DFT results

PBE gives LiBeP [P4/nmm, No. 129] (under biaxial strain of +1.5% in the (001) plane) a volume of 13.3 Å³/atom. As measured, unstrained LiBeP (P4/nmm) has a volume of 13.15 Å³/atom (diffraction). HSE06 predicts that Hf2TiSiO8 [I-4m2, No. 119] (under biaxial strain of +2% in the (001) plane) has a computed band gap of 5.69 eV. MACE-MPA-0 (machine-learned potential) predicts that MoW2NbC4 [Pmm2] has a formation energy of -0.13 eV/atom. PBEsol predicts that ZrMo5N6 [C2/m] has a formation energy of -0.79 eV/atom. PBE predicts that InAlO3 [R3c, No. 161] (under biaxial strain of +2% in the (0001) plane) has a lattice constant a of 5.303 Å, a lattice constant c of 13.34 Å, a density of 5.821 g/cm³, a mean distance to the nearest neighbour of 1.973 Å, a shortest distance from In to its first shell of neighbours of 2.153 Å and a longest distance from In to its first shell of neighbours of 2.318 Å. PBEsol predicts that PtNiAu2 [P2/m, No. 10] has a density of 18.00 g/cm³, a mean distance to the nearest neighbour of 2.704 Å, a lattice constant a of 4.759 Å, a lattice constant b of 2.800 Å, a lattice constant c of 13.46 Å and a β of the conventional cell of 91.63 °. PBE+D3(BJ) predicts that α-MgCl2 [R-3m] has a density of 2.369 g/cm³, a mean distance to the nearest neighbour of 2.504 Å, a lattice constant a of 3.624 Å and a mean distance from the Mg site to its 6 nearest neighbours of 2.504 Å. When it is measured, the density is 2.32 g/cm³ (rhombohedral) and a = 3.632, c = 17.795 Å (chloromagnesite, 298 K, X-ray diffraction). PBE predicts that NaCl-type NaH (under biaxial strain of -0.75% in the (001) plane) has an energy relative to the unstrained cell of 0.316 meV/atom and a mean in-plane stress, positive in tension of -0.502 GPa. HSE06@PBE predicts that orthorhombic MgGeN2 [Pna21] has a computed smallest direct gap of 4.090 eV. Measurements on MgGeN2 (Pna21) find a band gap of 4.28 eV (film, optical transmittance). SevenNet-0 (machine-learned potential) gives AgZn2InSe4 [I-42m, No. 121] a lowest optical phonon at the zone centre (negative if imaginary) of 41.10 cm⁻¹. MACE-MPA-0 (machine-learned potential) predicts that CaF2-type NiSi2 has a shear modulus (Hill average) of 49.87 GPa, a Young's modulus (Hill average) of 135.8 GPa, an elastic constant C11 of 219.6 GPa, an elastic constant C12 of 135.8 GPa and an elastic constant C44 of 56.00 GPa. LDA predicts that NaGaSeTe [P-6m2] has a formation energy of -0.19 eV/atom. PBE predicts that ordered Sn0.5Si0.5O2 [Cmmm, No. 65] (under biaxial strain of -4.5% in the (100) plane, other dimensions fixed) has a lowest optical phonon at the zone centre (negative if imaginary) of 129.6 cm⁻¹. PBEsol predicts that TiZrO4 [R-3m] (at 9 GPa) has a lattice constant a of 3.471 Å, a lattice constant c of 16.61 Å, a density of 5.835 g/cm³, a mean distance to the nearest neighbour of 2.065 Å, a shortest distance from Ti to its first shell of neighbours of 2.021 Å and a longest distance from Ti to its first shell of neighbours of 2.095 Å. Experimentally, TiZrO4 (orthorhombic, Pbcn) at ambient pressure has a density of 5.15 g/cm³ (theoretical density from unit cell). PBEsol predicts that Bi2MnFeO6 [R3, No. 146] (under biaxial strain of -1.5% in the (0001) plane) has a volume of 11.6 Å³/atom. RPBE+D3 gives a two-dimensional (2D) nanosheet of GeSSe (biaxial in-plane strain ε = -1.6%) an energy relative to the unstrained cell of 6.387 meV/atom and a mean in-plane stress, positive in tension of -1.764 N/m. PBE+U gives V2InSe2O10 [P1, No. 1] a volume of 15.8 Å³/atom. PBE predicts that Cu2ScGaO4 [P-3m1, No. 164] has a lowest optical phonon at the zone centre (negative if imaginary) of 50.12 cm⁻¹, a mean electronic relative permittivity of 5.904 and a long-wavelength refractive index (mean over directions) of 2.430. PBEsol predicts that ZnCdTe2 [R3m] has a computed smallest direct gap of 0.697 eV. PBEsol predicts that Mn3Co3Al2 [P-4m2, No. 115] has a density of 7.157 g/cm³, a mean distance to the nearest neighbour of 2.476 Å, a lattice constant a of 3.501 Å, a lattice constant c of 7.489 Å and a mean distance from the Al site to its 12 nearest neighbours of 2.534 Å. rev-vdW-DF2 gives ordered CrSe0.5Te0.5 [P4mm, No. 99] (cell parameters taken from Mn2SeTe) a density of states within about 0.2 eV of the Fermi level of 0.787 states/eV per atom, a mean Fermi velocity of 2.212 10⁵ m/s, a spin polarisation near the Fermi level of 48.09 % and a largest spin moment on one atom of 0.356 μB. PBE predicts that Nb2TiVO8 [C2/m] has a shortest distance from Nb to its first shell of neighbours of 2.006 Å and a longest distance from Nb to its first shell of neighbours of 2.027 Å. PET-OMat-S (machine-learned potential) gives Mo2Re [Fmmm, No. 69] (under biaxial strain of +1% in the (001) plane) a volume of 15.7 Å³/atom. rev-vdW-DF2 predicts that NbW3S8 [Cm, No. 8] (-1% [010] uniaxial strain) has a density of states within about 0.4 eV of the Fermi level of 0.322 states/eV per atom, an energy relative to the unstrained cell of 1.329 meV/atom and a uniaxial stress, positive in tension of -2.179 GPa. PBEsol gives W2CrO9 [Cmmm, No. 65] a density of states within about 0.4 eV of the Fermi level of 0.229 states/eV per atom. LDA (VWN) predicts that ordered W0.5Mo0.5O2 [P-3m1, No. 164] has a hole mass (harmonic mean over directions) of 0.510 m_e. PBE predicts that Dion–Jacobson layered perovskite CsLaNb2O7 has a volume of 16.1 Å³/atom. In experiments on it, the volume is 15.49 Å³/atom (296 K, diffraction). PBE gives a two-dimensional (2D) nanosheet of MnS a magnetic moment of 0.63 μB/atom. PBE predicts that a two-dimensional (2D) nanosheet of TiSnS4 (biaxial in-plane strain ε = +3%) has a computed band gap of 0.27 eV. LDA predicts that CuInO2 [R3m, No. 160] (external pressure of 1.5 GPa) has a volume of 12.9 Å³/atom. As measured, CuInO2 (R-3m) at ambient pressure has a volume of 13.60 Å³/atom (diffraction). GFN1-xTB (tight binding) predicts that CSi4 [Imma, No. 74] has a volume of 17.1 Å³/atom. PBE+D3(BJ) predicts that Mg2SiO4 [I4/mmm, No. 139] (external pressure of 5 GPa) has a volume of 8.9 Å³/atom. Measurements on Mg2SiO4 (Pnma) at ambient pressure find a volume of 10.37 Å³/atom (diffraction).